{"formula": "PtNi3", "sg": "#12", "case": "ferromagnetic", "xc": "AM05", "volume [Å³ per atom]": 11.6}
{"formula": "6H-ZnS", "sg": "#186", "case": "starting from the P63mc structure", "xc": "r2SCAN+D4", "volume [Å³ per atom]": 19.4, "lab value": "ZnS (10-layer polytype, P63mc): volume = 19.76 Å³/atom (diffraction)"}
{"formula": "SnZr2CGe2", "sg": "P3m1", "xc": "vdW-DF-C09", "volume [Å³ per atom]": 21.5}
{"formula": "rock-salt ScN", "sg": "#225", "case": "+1% uniaxial strain parallel to [001]", "xc": "PET-MAD-S 1.6 (machine-learned potential)", "volume [Å³ per atom]": 11.3, "lab value": "unstrained ScN (Fm-3m): volume = 11.39 Å³/atom (diffraction)"}